DFT results

EuCdGeSe4 in #40 | optB86b-vdW | a 10.635 angstrom | lattice constant b 10.469 angstrom | lattice constant c 6.710 angstrom [lab value: a = 10.752, b = 10.627, c = 6.674 Å (293 K, X-ray diffraction, on the paper's own axes)]